Simulation summary

Crystal; Space group; Case; Functional; Remark; Result; experiment
Lu2AsBi; R-3m; +2.4% biaxial strain in the (0001) plane, other dimensions held; CHGNet 0.3.0 (machine-learned potential); without LO-TO splitting; highest zone-center phonon 138 cm-1; -
Mg2Cd3S4Se; Imm2; +1.5% biaxial strain in the (001) plane; r²SCAN; -; static dielectric constant 8.1; -
SrMgZnGa2; I-4m2; -0.75% biaxial strain in the (110) plane; HSE; -; "density of states within about 0.2 eV of the Fermi level 0.370 states/eV per atom; energy relative to the unstrained cell 0.721 meV/atom; mean in-plane stress, positive in tension -0.754 GPa"; -
Ge2Si; P-3m1; -; r²SCAN; -; volume 21.8 Å³/atom; -
Ga2SiSe; I-42d; -; PBEsol+D3; -; formation energy -0.25 eV/atom; -
PdNiBi; P-62m; -; r²SCAN; -; lowest optical phonon at the zone centre (negative if imaginary) 37.13 cm⁻¹; -
CaLiScIn; F-43m; -; optB88-vdW; -; formation energy -0.24 eV/atom; -
NaLi2As; R3m; -; DFT-LDA; -; electron effective mass 0.11 m_e; -
Fr2MoCuI6; Fm-3m; -; HSE; not the ground state; lowest optical phonon at the zone centre (negative if imaginary) -45.37 cm⁻¹; -
LiSrAs; P6_3/mmc; -; EV93; -; computed smallest direct gap 1.570 eV; -
ScZn2SbS3O3; P1; -; AM05; doubtful: it includes the strain energy of another functional's geometry; energy of mixing from ScZn2SbO6 and ScZn2SbS6 in the R3 structure 49.74 meV/atom; -
Ba3Y4O9; R3; -; HISS+SOC; -; computed band gap 5.48 eV; band gap = 5.59 eV (powder, diffuse reflectance)
LaYV2O8; I-4m2; -; M06-SX; -; computed smallest direct gap 5.235 eV; -
TlMnF6; R-3; -; r2SCAN+rVV10; -; magnetic moment 0.50 μB/atom; -
Hf2Mn3Ir; R-3m; -2% biaxial strain in the (11-20) plane; HSEsol; not the ground state; magnetic moment 1.37 μB/atom; -
Ga2AlN3; P3m1; at 20 GPa; HSE; -; computed band gap 4.28 eV; Ga2AlN3 (alloy, P63mc): band gap = 4.09 eV (film, photoluminescence peak)